DFT results

[vdW-DF-cx] MoP2 (molybdenum diphosphide) (Cmc2_1), under uniaxial strain of +1.5% in the [100] direction: computed energy gap = 0.00 eV; vs experiment: unstrained MoP2 (orthorhombic Cmc21): band gap = 0 eV (metallic, no gap)
[HSE06+D3(BJ)] WMo2TiSe8 (P3m1), +2.4% uniaxial strain along [11-20]: computed energy gap = 0.00 eV
[DFT (r2SCAN)] Ti2ZrMoSe8 (C2/m): computed energy gap = 0.00 eV
[mBJ] WPb3O6 (Fm-3m), under 3 GPa pressure: computed energy gap = 1.04 eV